Crystal & Space group & Theory & Volume [Å^3/atom] & expt. \\
\hline
Ba3Bi6MgSe13 & P21/m & r2SCAN+rVV10 & 29.1 & - \\
tetragonal Ba$_{2}$Pd$_{3}$Ga$_{4}$Sn & P$\bar{4}$m2, tetragonal & DFT (r2SCAN) & 22.3 & - \\
trigonal ordered LaMg$_{0.5}$Zn$_{1.5}$ & P$\bar{3}$m1, trigonal & DFT (r2SCAN) & 23.8 & - \\
hexagonal InTi$_{3}$N$_{2}$ & P6$_{3}$/mmc, hexagonal & DFT (r2SCAN) & 12.7 & - \\
orthorhombic Y$_{4}$SnGeN & Cmcm, orthorhombic & DFT (r2SCAN) & 24.0 & - \\
tetragonal YHf$_{2}$In$_{4}$ & I4/mmm, tetragonal & DFT (r2SCAN) & 23.5 & - \\
tetragonal SrLa$_{2}$Au$_{3}$ & P4/mmm, tetragonal & DFT (r2SCAN) & 27.3 & - \\
orthorhombic Ca$_{2}$Ru$_{2}$Rh$_{3}$B$_{4}$ & Fmmm, orthorhombic & DFT (r2SCAN) & 13.7 & - \\
orthorhombic Cs$_{2}$WSe$_{4}$ & Pnma, orthorhombic & r2SCAN+rVV10 & 36.1 & - \\
CuS3O9 & Cc & DFT (r2SCAN) & 13.6 & - \\
tetragonal Ba$_{3}$Mg$_{4}$ & I4/mmm, tetragonal & DFT (r2SCAN) & 39.3 & - \\
TlAlCl4 & Pnma & r2SCAN+rVV10 & 28.1 & - \\
Mg4NiGa3 & Pmm2 & DFT (r2SCAN) & 17.7 & - \\
orthorhombic C$_{4}$H$_{7}$ClN$_{2}$Na$_{2}$O$_{4}$S & Imma, orthorhombic & r2SCAN+rVV10 & 11.2 & volume = 11.69 Å³/atom (290 K, diffraction) \\
orthorhombic Pb$_{2}$InGeS$_{5}$ & Cmc2$_{1}$, orthorhombic & DFT (r2SCAN) & 23.8 & - \\
BaZnOS & P3m1 & DFT (r2SCAN) & 21.4 & BaZnOS (Cmcm): volume = 19.47 Å³/atom (240 K, diffraction) \\
cubic K$_{4}$Zn$_{3}$PdF$_{12}$ & Im$\bar{3}$m, cubic & DFT (r2SCAN) & 13.9 & - \\
triclinic C$_{14}$H$_{8}$Cl$_{4}$N$_{2}$OS & P$\bar{1}$, triclinic & r2SCAN+rVV10 & 12.5 & - \\
monoclinic Ca$_{2}$MgPuO$_{6}$ & P2$_{1}$/c, monoclinic & r2SCAN+U & 12.6 & - \\
monoclinic Sr$_{3}$Au$_{4}$In$_{2}$ & C2/m, monoclinic & DFT (r2SCAN) & 26.6 & - \\
hexagonal Sc$_{6}$WSb$_{2}$ & P$\bar{6}$2m, hexagonal & DFT (r2SCAN) & 22.9 & - \\
monoclinic KHgCl$_{3}$ & C2/m, monoclinic & r2SCAN+rVV10 & 28.2 & - \\
orthorhombic CrNiB$_{3}$ & Cmcm, orthorhombic & DFT (r2SCAN) & 7.8 & - \\
tetragonal W$_{5}$Si$_{3}$ & I4/mcm, tetragonal & DFT (r2SCAN) & 14.3 & - \\
monoclinic C$_{4}$H$_{10}$ClNO$_{3}$ & P2$_{1}$, monoclinic & r2SCAN+rVV10 & 9.8 & volume = 10.24 Å³/atom (150 K, diffraction) \\
orthorhombic C$_{13}$H$_{12}$S$_{2}$ & P2$_{1}$2$_{1}$2, orthorhombic & r2SCAN+rVV10 & 9.9 & - \\
monoclinic Sc$_{5}$Ni$_{2}$ & C2/c, monoclinic & DFT (r2SCAN) & 20.1 & - \\
monoclinic Sc$_{2}$ZrCo$_{2}$ & C2/c, monoclinic & DFT (r2SCAN) & 17.8 & - \\
orthorhombic TiIr$_{3}$Zn$_{2}$ & Cmmm, orthorhombic & DFT (r2SCAN) & 13.9 & - \\
triclinic C$_{11}$H$_{9}$ClN$_{4}$OS$_{2}$ & P$\bar{1}$, triclinic & r2SCAN+rVV10 & 11.4 & - \\
hexagonal Ba$_{2}$Mg$_{6}$In$_{3}$ & P$\bar{6}$2m, hexagonal & DFT (r2SCAN) & 30.5 & - \\
orthorhombic NiPtP & Pmn2$_{1}$, orthorhombic & DFT (r2SCAN) & 13.5 & - \\